{"compound": "cubic antiperovskite Ca3AuN", "method": "PET-MAD-S 1.6 (machine-learned potential)", "formation energy [eV atom⁻¹]": -0.84}
{"compound": "CsHS3", "space_group": "P2_1", "method": "BEEF-vdW", "average electron effective mass [m_0]": 1.24}
{"compound": "CaAl2O4 (monocalcium aluminate)", "space_group": "P2_1/m", "system": "biaxially strained by +0.8% in the (001) plane", "method": "PBEsol", "average volume per atom [Å³/atom]": 10.4, "experimental value": "unstrained CaAl2O4 (P21/c): volume 12.73 Å³/atom (diffraction)"}
{"compound": "hcp aluminum", "system": "uniaxial [0001] strain of -1.6%", "method": "vdW-DF3-opt1", "remark": "doubtful", "E_strain [meV atom⁻¹]": 1.114}
{"compound": "Cu2HgSiSe4", "space_group": "I-42m", "method": "PBEsol+D3", "maximum zone-centre phonon frequency ω_max of the modelled cell [cm⁻¹]": 418.3}
{"compound": "ZnCdO2", "space_group": "P-6m2", "method": "HSE06", "average volume per atom [Å³/atom]": 13.7}
{"compound": "Ge5Sn3C6", "space_group": "Cm", "method": "PET-MAD-S 1.6 (machine-learned potential)", "remark": "without LO-TO splitting", "top zone-centre optical mode [cm⁻¹]": 1232}
{"compound": "HgS (mercury sulfide)", "space_group": "R3m", "method": "vdW-DF-C09", "min. optical phonon freq. at Γ (imag. as negative) [cm⁻¹]": 21.62}
{"compound": "Ti2TaMo3", "space_group": "P4mm", "method": "PBEsol", "min. optical phonon freq. at Γ (imag. as negative) [cm⁻¹]": 44.21}
{"compound": "SrCd2PtPb", "space_group": "I4mm", "system": "on the lattice of SrMg2PtPb", "method": "r²SCAN", "min. optical phonon freq. at Γ (imag. as negative) [cm⁻¹]": 35.74}
{"compound": "CdNbPd2", "space_group": "P4/mmm", "method": "r²SCAN", "formation energy [eV atom⁻¹]": -0.39}
{"compound": "In4AsPSb2", "space_group": "I-4", "system": "+2% uniaxial strain along [001], other dimensions held", "method": "PBEsol", "min. optical phonon freq. at Γ (imag. as negative) [cm⁻¹]": 45.40}
{"compound": "Rh5Al3", "space_group": "Cmmm", "method": "v2-sregTM", "DOS near EF (about ±0.2 eV) [states/eV per atom]": 0.552}
{"compound": "Al3SbTe2", "space_group": "C2/m", "method": "BEEF-vdW", "average volume per atom [Å³/atom]": 25.0}
{"compound": "HfTi4Se10", "space_group": "P-3m1", "method": "PBEsol", "DOS near EF (about ±0.4 eV) [states/eV per atom]": 0.358}
{"compound": "CuInBr4", "space_group": "I-4", "method": "HSE06", "remark": "doubtful: it includes the strain energy of another functional's geometry", "formation energy [eV atom⁻¹]": -0.86}
{"compound": "HfTe2 (hafnium ditelluride)", "space_group": "P6_3mc", "system": "at p = 6 GPa", "method": "HSE06+D3(BJ)", "calculated band gap Eg [eV]": 0.00}
{"compound": "CsAgAlF6", "space_group": "C2", "method": "LDA", "DOS near EF (about ±0.2 eV) [states/eV per atom]": 0.845}
{"compound": "BiPTe2I2", "space_group": "Pm", "method": "PBEsol+D3", "remark": "doubtful", "average electron effective mass [m_0]": 0.20}
{"compound": "LiAgO", "space_group": "Cmmm", "method": "HISS", "remark": "doubtful: the cell and its end members may not have kept one structure", "Li2O–Ag2O mixing energy (P42/mnm endmembers as reference) [meV atom⁻¹]": -22.02}
{"compound": "In3Al3Sb5As", "space_group": "P3m1", "method": "PET-OMAD-S (machine-learned potential)", "formation energy [eV atom⁻¹]": -0.11}
{"compound": "HfAgCu", "space_group": "P4/nmm", "method": "HSE06", "min. optical phonon freq. at Γ (imag. as negative) [cm⁻¹]": 73.73}
{"compound": "Cd3Zn2S3Se2", "space_group": "R3m", "method": "HSE06", "calculated band gap Eg [eV]": 2.16}
{"compound": "PbSn4S5", "space_group": "R-3m", "method": "r²SCAN", "average volume per atom [Å³/atom]": 24.9}
{"compound": "Cs2SrS2O8", "space_group": "R-3m", "method": "MACE-MPA-0 (machine-learned potential)", "remark": "without LO-TO splitting", "top zone-centre optical mode [cm⁻¹]": 1086}
{"compound": "KSbS2", "space_group": "C2/c", "system": "+1.5% uniaxial strain along [010]", "method": "PBEsol", "E_strain [meV atom⁻¹]": 0.261, "uniaxial stress (+ tensile, − compressive) [GPa]": 0.195}
{"compound": "KPSSe2", "space_group": "Immm", "method": "r2SCAN+SOC", "average volume per atom [Å³/atom]": 29.2}
{"compound": "InAl4As4Sb", "space_group": "R3m", "method": "LDA", "average volume per atom [Å³/atom]": 24.5}
{"compound": "LaPdMnGe2", "space_group": "I-4m2", "system": "at p = 10 GPa", "method": "BEEF-vdW", "net magnetization [μB/atom]": 0.74}
{"compound": "ZnInGaSe2STe", "space_group": "P1", "method": "HISS", "min. optical phonon freq. at Γ (imag. as negative) [cm⁻¹]": 68.48}
{"compound": "Na3Ag3Sb2", "space_group": "R-3m", "system": "uniaxial [0001] strain of +2%", "method": "MACE-MPA-0 (machine-learned potential)", "average volume per atom [Å³/atom]": 27.0}
{"compound": "TaGa2", "space_group": "P4/mmm", "method": "HSE06", "calculated band gap Eg [eV]": 0.00}